TiNBr (Pca21, no. 29) | HSE06+D3 | total magnetic moment per atom: 0.0 μB per atom
NaLuPd2F8 (I422, no. 97) | r²SCAN+rVV10 | computed VBM–CBM gap: 1.4 eV
GaO(OH) (Pca21) | r²SCAN | formation energy from the elements: -1.7 eV atom⁻¹ [measured: GaO(OH) (Pnma): formation enthalpy = -705.1 kJ/mol (powder, from solubility measurements and heat-capacity entropy)]
Ba2CoGeO6 (C2) | r²SCAN+U | mass per unit volume: 6.07 g/cm^3
TlYZrS6 (Imm2, no. 44) | r²SCAN+rVV10 | formation energy from the elements: -1.4 eV atom⁻¹
CsCl-type RuSi (Pm-3m, no. 221) | HSEsol | cell volume per atom: 12 Å³/atom
Rb2BiBS4 (P21/m, no. 11) | r²SCAN | formation energy from the elements: -0.9 eV atom⁻¹
YFe2Ge3 (Cmmm, no. 65) | r²SCAN | mass per unit volume: 7.03 g/cm^3 | decomposition energy (negative if stable): 273 meV atom⁻¹ | cohesive energy (E_coh): 4.30 eV atom⁻¹ | electronic density of states at the Fermi level N(EF): 0.36 per eV per atom
Tl2NiCrCl6 (P4/mmm, no. 123) | r²SCAN+U | formation energy from the elements: -1.2 eV atom⁻¹
Pd2Se3S (P21) | r²SCAN+rVV10 | formation energy from the elements: -0.3 eV atom⁻¹
Th7Os3 (P63mc, no. 186) | r²SCAN | total magnetic moment per atom: 0.0 μB per atom
TiVCSe (P-3m1) | PBE | mass per unit volume: 6.10 g/cm^3 | decomposition energy (negative if stable): 85 meV atom⁻¹ | cohesive energy (E_coh): 6.10 eV atom⁻¹ | electronic density of states at the Fermi level N(EF): 0.43 per eV per atom
Eu2As2O7 (C2/m, no. 12) | r²SCAN | cell volume per atom: 16 Å³/atom
CeOF2 (P21/c, no. 14) | r²SCAN | total magnetic moment per atom: 0.0 μB per atom
CsPaO3 (Fd-3m, no. 227) | r²SCAN | formation energy from the elements: -3.3 eV atom⁻¹
AgAsP2S6 (P-31c, no. 163) | r²SCAN+rVV10 | mass per unit volume: 3.42 g/cm^3 | decomposition energy (negative if stable): 9 meV atom⁻¹ | cohesive energy (E_coh): 3.41 eV atom⁻¹
BaSr2Cl6 (I4/mmm, no. 139) | r²SCAN+rVV10 | total magnetic moment per atom: 0.0 μB per atom
TcMn6Ir6 (P4/mmm, no. 123) | r²SCAN | largest local moment: 3.62 μB | μ_0M_s: 0.00 T | absolute spin polarisation at the Fermi level: 0.0 % | energy of the lowest non-ferromagnetic order relative to the ferromagnetic state: -370 meV per magnetic atom
BiI3 (Cmcm) | PBE | formation energy from the elements: -0.4 eV atom⁻¹ [measured: BiI3 (R-3): formation enthalpy = -151 kJ/mol (298 K)]
LaLu2Pt2 (P21/m) | PBEsol | computed VBM–CBM gap: 0.0 eV
Ca2Pt2Al (C2/c) | r²SCAN | total magnetic moment per atom: 0.0 μB per atom
LiGaSiO4 (C2221) | r²SCAN | formation energy from the elements: -2.6 eV atom⁻¹
LiFeCl4 (Pmn21, no. 31) | PBE | largest local moment: 3.64 μB | μ_0M_s: 0.00 T | energy of the lowest non-ferromagnetic order relative to the ferromagnetic state: -3 meV per magnetic atom
CsBaAsP6 (P1, no. 1) | r²SCAN+rVV10 | total magnetic moment per atom: 0.0 μB per atom